Computed values

We ran MACE-MPA-0 (machine-learned potential) on Mg4Ge2SnSiN8 (#1) and found that its polycrystalline shear modulus in the Voigt-Reuss-Hill approximation is 77.30 GPa, its aggregate Young's modulus Y (VRH) is 196.9 GPa, its maximum zone-centre phonon frequency ω_max of the modelled cell is 756.8 cm-1 and its mixing energy relative to Mg2GeSiN4 and Mg2GeSnN4 in the Pc structure is -1.016 meV/atom.
We ran SevenNet-0 (machine-learned potential) on Fe2Co3Ni3 (#99) and found that its polycrystalline shear modulus in the Voigt-Reuss-Hill approximation is 44.06 GPa, its aggregate Young's modulus Y (VRH) is 120.6 GPa, its elastic stiffness c11 is 185.2 GPa, its elastic stiffness c12 is 142.2 GPa, its elastic stiffness c13 is 137.3 GPa and its elastic stiffness c33 is 174.7 GPa.
We ran PET-OMAD-S (machine-learned potential) on Cs2Au2Br3Cl3 (#42) and found that its polycrystalline shear modulus in the Voigt-Reuss-Hill approximation is 7.12 GPa, its aggregate Young's modulus Y (VRH) is 18.18 GPa, its ν_VRH is 0.277, its longitudinal sound velocity v_l (polycrystalline) is 2.064 km/s, its speed of sound (shear waves, polycrystal) is 1.146 km/s and its θ_D from the mean sound velocity is 121.2 K.
We ran vdW-DF2 on rock salt ScN and found that its polycrystalline shear modulus in the Voigt-Reuss-Hill approximation is 139.8 GPa, its aggregate Young's modulus Y (VRH) is 331.8 GPa, its elastic stiffness c11 is 332.0 GPa, its elastic stiffness c12 is 98.71 GPa, its elastic stiffness c44 is 157.8 GPa and its ν_VRH is 0.187.
We ran GGA-PBEsol on cubic BaSnO3 (Pm-3m) and found that its polycrystalline shear modulus in the Voigt-Reuss-Hill approximation is 98.42 GPa, its aggregate Young's modulus Y (VRH) is 242.9 GPa, its elastic stiffness c11 is 285.5 GPa, its elastic stiffness c12 is 85.69 GPa, its elastic stiffness c44 is 97.45 GPa and its ν_VRH is 0.234. As measured, BaSnO3 (Pm-3m) has a shear modulus of 99.9 GPa (cubic, ceramic), a Young's modulus of 244 GPa (cubic, ceramic, 298 K, about 95% dense) and a Poisson's ratio of 0.221 (polycrystal, 95% dense, ultrasonic pulse-echo).
When Ge2SiP3 (#8) is calculated with SevenNet-l3i5+D3(BJ) (machine-learned potential), the polycrystalline shear modulus in the Voigt-Reuss-Hill approximation is 19.20 GPa and the aggregate Young's modulus Y (VRH) is 46.54 GPa.
When Fe2PtPd (#123) is calculated with PET-OMat-S (machine-learned potential), the polycrystalline shear modulus in the Voigt-Reuss-Hill approximation is 82.66 GPa, the aggregate Young's modulus Y (VRH) is 212.0 GPa, the elastic stiffness c11 is 297.4 GPa, the elastic stiffness c12 is 43.29 GPa, the elastic stiffness c13 is 130.1 GPa and the elastic stiffness c33 is 265.4 GPa.
We ran GGA-PBEsol on In5P4Sb (R3m) and found that its polycrystalline shear modulus in the Voigt-Reuss-Hill approximation is 16.60 GPa, its aggregate Young's modulus Y (VRH) is 45.54 GPa, its elastic stiffness c11 is 83.17 GPa, its elastic stiffness c12 is 60.02 GPa, its elastic stiffness c13 is 34.01 GPa and its elastic stiffness c33 is 111.7 GPa.
When ordered Al0.25In0.75As (#215) is calculated with PET-OMAD-S (machine-learned potential), the polycrystalline shear modulus in the Voigt-Reuss-Hill approximation is 26.70 GPa, the aggregate Young's modulus Y (VRH) is 69.28 GPa, the mixing energy relative to InAs and AlAs in the F-43m structure is 8.077 meV/atom, the ν_VRH is 0.297, the estimated Vickers hardness (empirical correlation) is 4.032 GPa and the longitudinal sound velocity v_l (polycrystalline) is 4.221 km/s.
We ran GFN1-xTB (tight binding) on InGaAl4As6 (C222) and found that its polycrystalline shear modulus in the Voigt-Reuss-Hill approximation is 23.00 GPa, its aggregate Young's modulus Y (VRH) is 61.57 GPa, its maximum zone-centre phonon frequency ω_max of the modelled cell is 359.6 cm-1, its mixing energy relative to GaAl2As3 and InAl2As3 in the I-4m2 structure is -28.60 meV/atom, its ν_VRH is 0.339 and its estimated Vickers hardness (empirical correlation) is 3.472 GPa.
When Ca6Ge2SO (#225) is calculated with SevenNet-0 (machine-learned potential), the polycrystalline shear modulus in the Voigt-Reuss-Hill approximation is 23.50 GPa, the aggregate Young's modulus Y (VRH) is 60.10 GPa, the maximum zone-centre phonon frequency ω_max of the modelled cell is 342.8 cm-1, the ν_VRH is 0.279, the longitudinal sound velocity v_l (polycrystalline) is 5.141 km/s and the speed of sound (shear waves, polycrystal) is 2.847 km/s.
When WMoSe2Te2 (#6) is calculated with PET-OMat-S+D3(BJ) (machine-learned potential), the polycrystalline shear modulus in the Voigt-Reuss-Hill approximation is 30.04 GPa, the aggregate Young's modulus Y (VRH) is 75.11 GPa and the ν_VRH is 0.250.
When CoCuAl3 (#156) is calculated with SevenNet-l3i5 (machine-learned potential), the polycrystalline shear modulus in the Voigt-Reuss-Hill approximation is 54.70 GPa, the aggregate Young's modulus Y (VRH) is 144.1 GPa, the elastic stiffness c11 is 205.2 GPa, the elastic stiffness c12 is 97.95 GPa, the elastic stiffness c13 is 83.01 GPa and the elastic stiffness c33 is 246.7 GPa.
We ran MACE-MPA-0 (machine-learned potential) on ZnCdIn4O8 (#216) and found that its polycrystalline shear modulus in the Voigt-Reuss-Hill approximation is 49.41 GPa, its aggregate Young's modulus Y (VRH) is 131.6 GPa, its maximum zone-centre phonon frequency ω_max of the modelled cell is 596.1 cm-1, its mixing energy relative to ZnIn2O4 and CdIn2O4 in the Fd-3m structure is 7.820 meV/atom, its ν_VRH is 0.332 and its longitudinal sound velocity v_l (polycrystalline) is 5.476 km/s.
We ran EAM (force field) on TiWAl4 (#38) and found that its polycrystalline shear modulus in the Voigt-Reuss-Hill approximation is 22.56 GPa and its aggregate Young's modulus Y (VRH) is 61.25 GPa.
When Li2TaNbO6 (#146) is calculated with LDA, the polycrystalline shear modulus in the Voigt-Reuss-Hill approximation is 85.16 GPa, the aggregate Young's modulus Y (VRH) is 210.8 GPa, the ν_VRH is 0.238, the longitudinal sound velocity v_l (polycrystalline) is 6.293 km/s, the speed of sound (shear waves, polycrystal) is 3.692 km/s and the θ_D from the mean sound velocity is 561.9 K.
We ran GGA-PBE on Ga3AlPSb3 (#8) (remark: doubtful) and found that its polycrystalline shear modulus in the Voigt-Reuss-Hill approximation is 30.65 GPa, its aggregate Young's modulus Y (VRH) is 76.27 GPa, its ν_VRH is 0.244 and its estimated Vickers hardness (empirical correlation) is 4.628 GPa.
When Sn3MoO8 (Immm) is calculated with PET-OMat-S (machine-learned potential), the polycrystalline shear modulus in the Voigt-Reuss-Hill approximation is 70.53 GPa, the aggregate Young's modulus Y (VRH) is 187.7 GPa, the maximum zone-centre phonon frequency ω_max of the modelled cell is 717.3 cm-1, the ν_VRH is 0.331, the longitudinal sound velocity v_l (polycrystalline) is 6.573 km/s and the speed of sound (shear waves, polycrystal) is 3.306 km/s.
We ran SevenNet-0 (machine-learned potential) on Hf2Ti2NbC2N3 (#44) and found that its polycrystalline shear modulus in the Voigt-Reuss-Hill approximation is 130.2 GPa, its aggregate Young's modulus Y (VRH) is 337.8 GPa, its maximum zone-centre phonon frequency ω_max of the modelled cell is 620.9 cm-1, its mixing energy relative to Hf2Ti2NbN5 and Hf2Ti2NbC5 in the Imm2 structure is -62.47 meV/atom, its ν_VRH is 0.297 and its longitudinal sound velocity v_l (polycrystalline) is 7.000 km/s.
We ran r²SCAN on TaNS (#129) and found that its polycrystalline shear modulus in the Voigt-Reuss-Hill approximation is 78.97 GPa, its aggregate Young's modulus Y (VRH) is 211.8 GPa, its elastic stiffness c11 is 328.8 GPa, its elastic stiffness c12 is 190.9 GPa, its elastic stiffness c13 is 143.4 GPa and its elastic stiffness c33 is 382.4 GPa.
We ran Stillinger-Weber (force field) on zinc-blende CdSe (F-43m) and found that its polycrystalline shear modulus in the Voigt-Reuss-Hill approximation is 31.25 GPa, its aggregate Young's modulus Y (VRH) is 78.48 GPa, its elastic stiffness c11 is 87.51 GPa, its elastic stiffness c12 is 36.53 GPa, its elastic stiffness c44 is 35.82 GPa and its ν_VRH is 0.256. In experiments on CdSe (F-43m), the Young's modulus is 53 GPa (film, on GaSb (211)B substrate, nanoindentation). In experiments on CdSe (P63mc), the shear modulus is 15.29 GPa (polycrystal, 295 K, from pulse-echo speeds of sound) and the Poisson's ratio is 0.37.
When MgCdIn4O8 (#216) is calculated with GGA-PBEsol, the polycrystalline shear modulus in the Voigt-Reuss-Hill approximation is 48.08 GPa, the aggregate Young's modulus Y (VRH) is 129.5 GPa, the maximum zone-centre phonon frequency ω_max of the modelled cell is 610.1 cm-1, the ν_VRH is 0.347, the longitudinal sound velocity v_l (polycrystalline) is 5.706 km/s and the speed of sound (shear waves, polycrystal) is 2.763 km/s.
When InGaAl6B4As12 (#1) is calculated with MACE-MPA-0 (machine-learned potential), the polycrystalline shear modulus in the Voigt-Reuss-Hill approximation is 32.04 GPa, the aggregate Young's modulus Y (VRH) is 83.78 GPa, the maximum zone-centre phonon frequency ω_max of the modelled cell is 430.7 cm-1 and the mixing energy relative to GaAl3B2As6 and InAl3B2As6 in the Cm structure is 0.874 meV/atom.
When ordered TaW1.5Mo0.5 (#35) is calculated with PET-OMat-S (machine-learned potential), the polycrystalline shear modulus in the Voigt-Reuss-Hill approximation is 93.33 GPa, the aggregate Young's modulus Y (VRH) is 248.6 GPa, the ν_VRH is 0.332, the longitudinal sound velocity v_l (polycrystalline) is 4.715 km/s, the speed of sound (shear waves, polycrystal) is 2.364 km/s and the θ_D from the mean sound velocity is 308.7 K.
When Sc4PdPt3Sb4 (#215) is calculated with MACE-MPA-0 (machine-learned potential), the polycrystalline shear modulus in the Voigt-Reuss-Hill approximation is 46.67 GPa, the aggregate Young's modulus Y (VRH) is 122.5 GPa, the maximum zone-centre phonon frequency ω_max of the modelled cell is 206.7 cm-1, the mixing energy relative to ScPdSb and ScPtSb in the F-43m structure is 2.173 meV/atom, the ν_VRH is 0.312 and the longitudinal sound velocity v_l (polycrystalline) is 4.432 km/s.
When ordered InSe0.5S0.5 (#186) is calculated with PET-OMat-S+D3(BJ) (machine-learned potential), the polycrystalline shear modulus in the Voigt-Reuss-Hill approximation is 15.50 GPa, the aggregate Young's modulus Y (VRH) is 40.07 GPa, the elastic stiffness c11 is 71.55 GPa, the elastic stiffness c12 is 28.06 GPa, the elastic stiffness c13 is 16.31 GPa and the elastic stiffness c33 is 40.46 GPa.
When Mg2SnGeO6 (#146) is calculated with GGA-PBE, the polycrystalline shear modulus in the Voigt-Reuss-Hill approximation is 80.59 GPa, the aggregate Young's modulus Y (VRH) is 204.7 GPa, the maximum zone-centre phonon frequency ω_max of the modelled cell is 628.1 cm-1, the mixing energy relative to MgSnO3 and MgGeO3 in the R-3 structure is 11.26 meV/atom, the ν_VRH is 0.270 and the longitudinal sound velocity v_l (polycrystalline) is 7.062 km/s.
We ran SevenNet-l3i5 (machine-learned potential) on LaZn3Pt2 (#191) and found that its polycrystalline shear modulus in the Voigt-Reuss-Hill approximation is 35.39 GPa, its aggregate Young's modulus Y (VRH) is 96.62 GPa, its elastic stiffness c11 is 148.9 GPa, its elastic stiffness c12 is 89.80 GPa, its elastic stiffness c13 is 102.5 GPa and its elastic stiffness c33 is 206.0 GPa.
When WMoGe2Si2 (#12) is calculated with PET-MAD-S 1.6 (machine-learned potential), the polycrystalline shear modulus in the Voigt-Reuss-Hill approximation is 157.2 GPa and the aggregate Young's modulus Y (VRH) is 367.3 GPa.
We ran MACE-MPA-0 (machine-learned potential) on MnPd4Zn (#11) (remark: not the ground state) and found that its polycrystalline shear modulus in the Voigt-Reuss-Hill approximation is 45.67 GPa, its aggregate Young's modulus Y (VRH) is 123.3 GPa, its ν_VRH is 0.350, its longitudinal sound velocity v_l (polycrystalline) is 4.451 km/s, its speed of sound (shear waves, polycrystal) is 2.137 km/s and its θ_D from the mean sound velocity is 289.4 K.
When cubic antiperovskite Ca3GeO (Pm-3m) is calculated with GGA-PBE (remark: doubtful), the polycrystalline shear modulus in the Voigt-Reuss-Hill approximation is 47.18 GPa, the aggregate Young's modulus Y (VRH) is 110.7 GPa, the elastic stiffness c11 is 114.8 GPa, the elastic stiffness c12 is 27.43 GPa, the elastic stiffness c44 is 49.65 GPa and the ν_VRH is 0.174.
When Hg6MgZnS6Se2 (#8) is calculated with PET-MAD-S 1.6 (machine-learned potential), the polycrystalline shear modulus in the Voigt-Reuss-Hill approximation is 14.79 GPa, the aggregate Young's modulus Y (VRH) is 40.65 GPa, the maximum zone-centre phonon frequency ω_max of the modelled cell is 348.3 cm-1, the mixing energy relative to Hg3ZnS3Se and Hg3MgS3Se in the Pm structure is 0.590 meV/atom, the ν_VRH is 0.374 and the longitudinal sound velocity v_l (polycrystalline) is 3.329 km/s.